DFT results

BaCu5AuP2 (P4/mmm) | r²SCAN | number of electrons in occupied 3p states per P atom 4.4 | phosphorus 3p band centre (filled states only, Fermi level at zero) -3.52 eV
C₁₁H₁₉NO (P1̄) | r2SCAN+rVV10 | number of electrons in occupied 2p states per C atom 2.9 | normalized first moment of the occupied C 2p projected density of states about the VBM -5.01 eV | number of electrons in occupied 1s states per H atom 0.6 | normalized first moment of the occupied H 1s projected density of states about the VBM -5.12 eV | number of electrons in occupied 2p states per O atom 4.7 | normalized first moment of the occupied O 2p projected density of states about the VBM -3.04 eV
Zr2RhPd (Pmc21) | r²SCAN | interband part of Im ε(ω) at a photon energy of 0.5 eV 71 | interband part of Im ε(ω) at a photon energy of 0.75 eV 48 | interband part of Im ε(ω) at a photon energy of 1 eV 34 | interband part of Im ε(ω) at a photon energy of 1.25 eV 26 | interband part of Im ε(ω) at a photon energy of 1.5 eV 24 | interband part of Im ε(ω) at a photon energy of 2 eV 20
Tl₃NdSm₂S₆ (C2/m) | r2SCAN+rVV10 shifted to the HSE06 gap | n_b(589 nm) 2.76 | refractive index along the a axis at 589 nm 2.76 | refractive index n for 589 nm light polarised normal to (001) 2.81
ScPt₅Zn₄ (P4/mmm) | r²SCAN | 400–700 nm absorption cross section per volume of a sphere in water in the small-particle limit 19 μm²/μm³ | 700–1350 nm absorption cross section per volume of a sphere in water in the small-particle limit 4.4 μm²/μm³
C₁₇H₁₅N₅O₂ (P1) | r2SCAN+rVV10 | m_e* 6.50 m_0
orthorhombic nickel arsenate | r2SCAN+U | volume 10.5 Å³/atom; vs expt.: volume 10.51 Å³/atom (diffraction)
C₂₈H₃₂B₂N₈O₂S₄U (P1̄) | r2SCAN+rVV10 | EFG V_zz (U) 84.7 ×10²¹ V/m² | (V_xx − V_yy)/V_zz at the U site 0.13 | EFG V_zz (B) -1.82 ×10²¹ V/m² | (V_xx − V_yy)/V_zz at the B site 0.75 | absolute value of the nuclear quadrupole coupling constant of boron 1.79 MHz | highest NQR transition frequency for B 0.974 MHz